Simulation summary

## Na2PdC2 (space group P-3m1), -2% biaxial strain in the (0001) plane
DFT (PBE) results
computed minimum direct band gap: 0.932 eV
measured: unstrained Na2PdC2 (P-3m1): smallest direct gap 2.09 eV (powder, diffuse reflectance)

## FeCl2 (space group C2/m), -1.5% biaxial strain in the (001) plane
rev-vdW-DF2 results
remark: not the ground state
V/N: 20.2 Å3/atom
measured: unstrained FeCl2 (R-3m): volume 21.91 Å³/atom (diffraction)

## Cu2PtNiAl4 (space group P4/mmm)
revPBE results
computed energy gap: 0.00 eV

## TiTa3 (space group R-3m)
DFT (PBE) results
near-Fermi-level density of states (DOS, window half-width ≈ 0.2 eV): 1.555 states/eV per atom
Fermi velocity averaged over the Fermi surface: 3.994 10⁵ m/s

## nordenskiöldine (CaB₂SnO₆), at 12 GPa
DFT (PBE) results
relative volume change: -8.561 %

## NaLuO₂ (space group No. 141)
DFT (PBE) results
unit cell dimension a: 4.532 Å
length of lattice vector c: 10.05 Å
calculated density: 7.399 g/cm^3
⟨dNN⟩: 2.238 Å

## RuCoNi2Si8 (space group R-3m), +3.6% biaxial strain in the (11-20) plane
DFT (PBE) results
computed energy gap: 0.00 eV

## Sn₂HfS₆ (space group No. 164), (0001) plane strained biaxially by -3%
PBE+D3(BJ) results
average electron effective mass: 0.47 mₑ

## YTiO3 (space group Pm-3m)
DFT (PBE) results
near-Fermi-level density of states (DOS, window half-width ≈ 0.2 eV): 0.387 states/eV per atom

## δ-titanium dihydride, at 3 GPa
PET-OMat-S (machine-learned potential) results
softest optical mode frequency at q = 0 (negative if unstable): 1125 cm-1

## ordered Mg₀.₅Zn₀.₅O (space group No. 166), (0001) plane strained biaxially by -1.2%
DFT (PBEsol) results
out-of-plane strain ε⊥ for the (0001) orientation: 0.752 %

## Fe₁₅Co (space group No. 221)
r2SCAN meta-GGA results
computed energy gap: 0.00 eV

## fct iron platinum, (001) plane strained biaxially by +0.8%
DFT (PBE) results
unit cell dimension a: 2.746 Å
length of lattice vector c: 3.741 Å
calculated density: 14.78 g/cm^3
⟨dNN⟩: 2.696 Å
minimum first-shell distance around Fe: 2.696 Å
largest Fe–ligand distance in the first coordination shell: 2.746 Å
measured: unstrained FePt (P4/mmm): a = 2.722, c = 3.7 Å (diffraction); unstrained FePt (tetraferroplatinum, P4/mmm): density 15.07 g/cm³

## GaAlN₂O₈ (space group No. 5), (001) plane strained biaxially by +1.6%
SevenNet-0 (machine-learned potential) results
V/N: 11.5 Å3/atom

## Mg₂GaAl₃O₈ (space group No. 8), uniaxially strained by -0.75% along [010]
PBEsol+D3 results
computed energy gap: 3.37 eV

## Cd2SeS (space group Pmn21), +1% biaxial strain in the (001) plane
revPBE results
strain energy Es: 0.667 meV/atom
mean biaxial stress (tension positive): 0.386 GPa

## L12 Ag₃Au (space group No. 221)
optB88-vdW results
softest optical mode frequency at q = 0 (negative if unstable): 95.42 cm-1

## Sr₂HfSnO₆ (space group No. 225)
revPBE results
average electron effective mass: 0.34 mₑ

## ordered Ge₀.₂₅Si₀.₇₅ (space group No. 160), at 3 GPa
GFN1-xTB (tight binding) results
softest optical mode frequency at q = 0 (negative if unstable): 72.81 cm-1

## YGaAlN₃ (space group No. 1)
DFT (PBEsol) results
directional harmonic mean hole mass ⟨1/mh*⟩⁻¹: 1.254 mₑ
E − E(Cc ordering): 0.612 meV/atom

## tetragonal sodium niobium oxide (space group No. 127)
r2SCAN meta-GGA results
V/N: 11.9 Å3/atom
measured: NaNbO3 (Pbcm): volume 11.88 Å³/atom (diffraction)

## ordered In₀.₇₅Ga₀.₂₅N (space group No. 215)
DFT-LDA results
computed energy gap: 0.00 eV

## PbSrZr2O6 (space group Amm2)
DFT (PBE) results
computed energy gap: 3.49 eV

## zirconium tetraiodide (ZrI₄) (space group No. 215)
DFT-LDA results
V/N: 43.2 Å3/atom